Computed values

ZrV4IrGa2 in #139 was studied in r²SCAN, where its volume per atom equals 14.5 Å3/atom. InGa5TeSe5 in #8 was studied in PET-OMat-S+D3(BJ) (machine-learned potential), where its volume per atom equals 26.3 Å3/atom. Within GGA-PBEsol, Nb4Ru4CN3 in I4mm is found to have a volume per atom of 11.8 Å3/atom. Within r²SCAN, YScSe2 in Cm is found to have a volume per atom of 22.3 Å3/atom. Within SevenNet-l3i5 (machine-learned potential), KBa2SbO in #12 is found to have a volume per atom of 31.6 Å3/atom. Ru6CuIr2Co6 in Cm was studied in PET-OMat-S (machine-learned potential) (remark: not the ground state), where its volume per atom equals 12.7 Å3/atom. Within MACE-MPA-0 (machine-learned potential), Hf5Te6Se2 in #12 is found to have a volume per atom of 28.3 Å3/atom. orthorhombic KNbO3 was studied in r²SCAN, where its volume per atom equals 13.0 Å3/atom. Experiment gives KNbO3 (Amm2) a volume of 12.94 Å³/atom (diffraction). Within GGA-PBEsol, BaCa3Mg4P4H4 in #107 is found to have a volume per atom of 18.0 Å3/atom. Within r²SCAN, MnAlGe in Pnma is found to have a volume per atom of 12.8 Å3/atom. In the lab, MnAlGe (P4/nmm) shows a volume of 15.15 Å³/atom (diffraction). Within GGA-PBEsol, CdZn4Se4Te in #160 is found to have a volume per atom of 24.5 Å3/atom. KTlCdSnTe4 in #23 was studied in PET-MAD-S 1.6 (machine-learned potential), where its volume per atom equals 34.3 Å3/atom.